DFT results

r2SCAN+rVV10 gives Zr2TiS3Cl3 (space group P2/c) a shear modulus of 27 GPa and a Young's modulus of 65 GPa.

r²SCAN predicts that YCo2In (space group Fm-3m) has a shear modulus of 56 GPa and a Young's modulus of 136 GPa.

r²SCAN gives CoFe4Te4 (space group Pmm2) a shear modulus of 26 GPa and a Young's modulus of 63 GPa.

As measured, TaSi2 (P6422) has a shear modulus of 151 GPa (295 K, resonant ultrasound spectroscopy) and a Young's modulus of 359 GPa (295 K, resonant ultrasound spectroscopy). PBEsol predicts that TaSi2 (space group I4/mmm) has a shear modulus of 148 GPa and a Young's modulus of 353 GPa.

r²SCAN predicts that ScCoSb (space group F-43m) has a shear modulus of 61 GPa and a Young's modulus of 150 GPa.

r²SCAN gives Al3BS6 (space group Pmn21) a shear modulus of 19 GPa and a Young's modulus of 47 GPa.

r²SCAN predicts that MgZrSb2O8 (space group Immm) has a shear modulus of 97 GPa and a Young's modulus of 248 GPa.

PBEsol predicts that C1b MgAgAs has a shear modulus of 26 GPa and a Young's modulus of 69 GPa.